Simulation summary

MACE-MPA-0 (machine-learned potential) predicts that NbSi8Ti3 (space group #8) has a G_Hill of 96.39 GPa, a Young's modulus (Voigt–Reuss–Hill average) of 238.9 GPa, a highest phonon frequency at q = 0 for the cell used in the calculation of 392.9 cm-1, a mixing enthalpy with respect to Cmcm NbSi2 and Cmcm TiSi2 of -8.837 meV/atom, a Poisson's ratio νH in the Hill approximation of 0.239 and a polycrystalline P-wave velocity of 7.988 km/s.
hybrid DFT (HSE06) gives BaCaHg2Al2 (space group P-3m1) (remark: without LO-TO splitting) a highest optical phonon frequency at Γ of 250 cm-1.
DFT (r2SCAN) predicts that Ba2F2OSe2Zn2 (space group #139) (remark: without LO-TO splitting) has a highest optical phonon frequency at Γ of 339 cm-1.
DFT (PBEsol) gives HfSi2GeO8 (space group Cmm2) (at 1.5 GPa) a V/N of 9 Å³ per atom.
PET-OMat-S (machine-learned potential) predicts that BaInLa2N (space group #123) (remark: without LO-TO splitting) has a highest optical phonon frequency at Γ of 249 cm-1.
EV93 predicts that SbInS3 (space group R3c) has a conduction-band effective mass of 2.58 mₑ.
mBEEF gives Al2La2Sc (space group #65) (remark: doubtful: it relaxed to a cell whose proportions differ from the given one's by over 8%) a V/N of 28 Å³ per atom.
WC gives InVO4 (space group Cmcm) (remark: doubtful: it includes the strain energy of another functional's geometry) a formation energy of -2.1 eV atom⁻¹.
DFT (PBEsol) gives CsI4K2Tl (space group #10) (remark: doubtful) a hole conductivity effective mass (directional harmonic mean) of 2.117 mₑ.
PBEsol+DMFT gives CuSe4W (space group #13) a largest lasting magnetic moment of any d shell in the paramagnetic regime of 0.005 μB, a max. d-shell μ_inst of 0.295 μB and a quasi-particle mass in units of the bare band mass of 1.000.
DFT (r2SCAN) predicts that C2K2MgO6 (space group #166) (remark: without LO-TO splitting) has a highest optical phonon frequency at Γ of 1446 cm-1.
LMBJ gives InGaBAs3 (space group Imm2) a hole conductivity effective mass (directional harmonic mean) of 0.175 mₑ.
As measured, Ga2ZnGeN4 (alloy, P63mc) has a band gap of 3.02 eV. AM05 gives Ga2ZnGeN4 (space group I-4) a computed Eg^dir of 1.555 eV.
DFT (r2SCAN) gives HgLaMg2P3 (space group #194) (under uniaxial strain of +2.4% in the [11-20] direction) a lowest zone-centre optic mode frequency (negative when imaginary) of 23.08 cm-1.
optB88-vdW predicts that Nb2Se4Te2Zr (space group #156) has a mean density of states in a window of roughly ±0.2 eV centred on EF of 0.639 states/eV per atom.
DFT-LDA gives Br4Cl2NaRbTe (space group #5) a conduction-band effective mass of 0.90 mₑ.
hybrid DFT (HSE06) gives La3YO8 (space group Cm) (on the lattice of YLu3O8) a mean nearest-neighbour (NN) spacing of 1.940 Å and an average distance from the La site to its 7 nearest neighbors of 2.332 Å.
PET-MAD-S 1.6 (machine-learned potential) gives InPd (space group #221) (+1% biaxial strain parallel to (111)) an energy relative to the unstrained structure of 2.140 meV/atom and a mean in-plane normal stress in the tension-positive convention of 1.967 GPa.
DFT (PBEsol) predicts that CrMoPt8 (space group #83) has a lowest zone-centre optic mode frequency (negative when imaginary) of 85.07 cm-1.
hybrid DFT (HSE06) gives Hf2InW (space group #123) a θD from the mean sound velocity of 272.6 K.
HSE03 gives antiperovskite Mn4N (at 6 GPa) (remark: without LO-TO splitting) a highest optical phonon frequency at Γ of 600 cm-1.
DFT (PBEsol) gives B19 IrW (remark: without LO-TO splitting) a highest optical phonon frequency at Γ of 188 cm-1.
DFT (PBEsol) gives AsBa4P11 (space group #1) a computed Eg^dir of 1.309 eV.
DFT-LDA predicts that Mo2NbPtSe8 (space group #25) has a mean density of states in a window of roughly ±0.4 eV centred on EF of 0.562 states/eV per atom.